First-principles data

PBE predicts that orthorhombic CaCdPI (Pmm2, No. 25) (under 1 GPa) has a lowest optical-branch frequency at the BZ center (negative for an imaginary mode) of 32.37 cm⁻¹.
PET-OMAD-S (machine-learned potential) predicts that monoclinic Ta2TiVC4 (C2/m, No. 12) (uniaxial strain ∥ [010]: +1.2%) has a volume of 10.2 Å^3/atom.
MACE-MPA-0 (machine-learned potential) gives orthorhombic CoNiCu2 (Cmmm, No. 65) a volume of 11.5 Å^3/atom.
Experimentally, unstrained Mg (P63/mmc) has a volume of 23.24 Å³/atom (diffraction). PBE+D3(BJ) predicts that hcp Mg (P63/mmc) (+3% biaxial strain in the (10-10) plane) has a volume of 22.5 Å^3/atom.
MACE-MPA-0 (machine-learned potential) gives monoclinic AgMnAsS3 (Cc, No. 9) (remark: not the ground state; without LO-TO splitting) a highest phonon wavenumber at q = 0 (without LO–TO splitting) of 350 cm⁻¹.
HSE06 predicts that rhombohedral Al2PSb (R3m, No. 160) ((0001) in-plane biaxial strain of +0.5%) has a calculated band gap of 1.05 eV.
PET-OMat-S (machine-learned potential) gives monoclinic MnZnSe2 (C2/m, No. 12) ((001) in-plane biaxial strain of -1%) a volume of 19.6 Å^3/atom.
PET-OMat-S (machine-learned potential) gives trigonal Ru3Ir2Co (P-3m1, No. 164) (uniaxial strain ∥ [0001]: +0.75%) a volume of 13.7 Å^3/atom.